First-principles data

SrPbBr₂I₂ in C2/m, atomically thin sheet, 1 layer
functional: PET-OMAD-S+D3(BJ) (machine-learned potential)
cleavage energy: 0.27 J m⁻²

WNb in Cmmm, (010) face, 9.1 Å film
functional: GGA-PBE
WF: 4.60 eV

HfZrSe₄ in C2/m, atomically thin sheet, 2 layers
functional: HSE
calculated band gap Eg: 0.96 eV

Y₄InAlN₆ in P3m1
functional: GGA-PBEsol
lattice parameter a: 3.353 Å
c: 16.03 Å

Ga₅As₃Sb₂ in Cm, neutral As-site vacancy (site 3 of 3), 30-atom cell, from the pure elements
functional: SevenNet-0+D3(BJ) (machine-learned potential)
energy of formation: 1.60 eV

RhCo₃Si₄ in R3, As dopant on a Si site (next to 6 Co, 1 Rh and 6 Si), 1 in 16
functional: rev-vdW-DF2
calculated energy separation between the highest filled and lowest empty states: 0.000 eV

Sn2SSe3 in Cm, sheet, 3 layers
functional: TPSS
remark: doubtful
E_vac − E_VBM: 5.96 eV

In4Al2P5Sb in Pm
functional: GGA-PBEsol
lattice parameter a: 7.175 Å
unit-cell edge length b: 4.125 Å
c: 10.10 Å
calculated density: 4.388 g cm⁻³
average nearest-neighbor distance: 2.468 Å
Sb–neighbour distance averaged over the 4 closest atoms: 2.707 Å

AuCuSn₂ in P3̄m1, (112̄0) face, 4.2 Å film
functional: RPBE
near-Fermi-level density of states (DOS, window half-width ≈ 0.2 eV): 0.495 states/eV per atom

SnSe in I4/mmm, Al dopant on a Sn site, under +0.75% of biaxial strain in the (001) plane, 6.25% Al
functional: rev-vdW-DF2
lattice parameter a: 4.293 Å
c: 5.995 Å
mean dopant-site bond length (CN = 6): 2.860 Å
relative change in volume per atom: -0.404 %

NbPS in Immm, (001) face, 6.0 Å film
functional: PET-OMAD-S (machine-learned potential)
surface energy γ: 1.47 J m⁻²

MgZnSe₂ in R3m, (112̄0) face, 10.2 Å film
functional: PET-OMAD-S (machine-learned potential)
surface energy γ: 0.42 J m⁻²

MgSnN₂ in R3m
functional: HSE
calculated maximum bandgap in the neighbourhood of the Fermi energy: 0.698 eV
calculated energy separation between the highest filled and lowest empty states: 0.698 eV
measured: MgSnN2 (alloy, Fm-3m): band gap 2.3 eV

Na4MoWO8 in F-43m
functional: r²SCAN+rVV10
remark: doubtful
electron effective mass m*: 7.58 m₀

rutile SnO₂ in P4₂/mnm, (100) face, 11.9 Å film
functional: rigid-ion Morse (force field)
surface energy γ: 2.20 J m⁻²

Pt3PdGeSi3 in Pm, Al substituting for Si (next to 2 Ge, 1 Pd and 5 Pt), 8.33% Al
functional: GGA-PBE
near-Fermi-level density of states (DOS, window half-width ≈ 0.4 eV): 0.252 states/eV per atom